First-principles data

1. orthorhombic C1 N2 Ta3 [Amm2]: PBEsol DOS near EF (about ±0.2 eV) 0.219 states/eV per atom
2. monoclinic Mo1 Ta3 [P2/m]: PBE DOS near EF (about ±0.2 eV) 1.045 states/eV per atom
3. orthorhombic Pb4 Pt1 [Ccce], on the lattice of PtSn4: optB88-vdW DOS near EF (about ±0.2 eV) 0.349 states/eV per atom
4. rhombohedral indium monosulfide [R3m]: PBEsol computed band-gap energy 0.63 eV; vs measured: InS (β, orthorhombic, Pnnm): band gap = 2.07 eV (indirect)
5. ε-FeSi [P213]: PET-OMat-S (machine-learned potential) (remark: without LO-TO splitting) highest Γ-point phonon frequency 467 cm^-1; vs measured: highest zone-centre phonon = 454 cm⁻¹ (cubic B20, single crystal, 4 K, far-infrared reflectivity)
6. monoclinic Mo1 N2 Ru1 [C2/c]: MACE-MPA-0 (machine-learned potential) (remark: doubtful: the cells may differ in a second way, such as a distortion that only some of them made, so their differences needn't come from the stated change) V/N 9.7 Å³/atom
7. cubic As1 Cl3 Sr3 [Pm3̄m], on the lattice of Sr3PCl3: PBE+D3 reciprocal of the direction-averaged inverse hole effective mass 0.355 m_0
8. Cu3Ti-type Cu₃Sn: r2SCAN+D3(BJ) (remark: doubtful: it includes the strain energy of another functional's geometry) ΔEf 0.01 eV atom⁻¹; vs measured: formation enthalpy = -32.8 kJ/mol (orthorhombic Cu3Ti type)
9. cubic strontium fluoride, +1.2% biaxial strain in the (110) plane: PBE+D3(BJ) strain energy per atom 1.752 meV atom⁻¹, average in-plane stress (σxx + σyy)/2 (tensile > 0) 1.369 GPa
10. hexagonal Cu1 In1 Ni1 [P6₃/mmc]: PBEsol V/N 14.1 Å³/atom
11. orthorhombic As1 O4 Ta1 [Pnna]: r2SCAN (remark: doubtful) reciprocal of the direction-averaged inverse hole effective mass 3.591 m_0
12. yavapaiite-type BaSnP₂O₈, +1.6% uniaxial strain along [001]: PBEsol V/N 14.3 Å³/atom; vs measured: unstrained BaSnP2O8 (C2/m): volume = 14.13 Å³/atom (293 K, diffraction)
13. tetragonal Al2 La1 O6 Sc1 [P4/mmm]: SevenNet-l3i5 (machine-learned potential) lowest q = 0 optical phonon frequency ν_opt (minus sign if imaginary) -248.5 cm^-1
14. SnSiO4 [P-421m], on the lattice of SnGeO4: optB88-vdW electron effective mass m* 0.23 m_0
15. rhombohedral Mo3 Nb1 [R3̄m]: PBEsol V/N 15.8 Å³/atom
16. BaMgSTe [R3m]: SevenNet-l3i5+D3(BJ) (machine-learned potential) incompressibility 48 GPa